CrSb2 (I4/mcm): calculated and measured properties

### Net moment
| source | value | notes |
|---|---|---|
| OFR2 | 0.701 μB/atom | calculated |
| HSE06 | 1.188 μB/atom | calculated |
| r2SCAN | 1.029 μB/atom | calculated |
| SCAN | 1.074 μB/atom | calculated |
| PBEsol+SOC | 0.819 μB/atom | calculated |
| PBEsol | 0.631 μB/atom | calculated |
| LDA | 0.703 μB/atom | calculated |
| experiment | 0.4 μB | saturation moment per atom, saturation moment |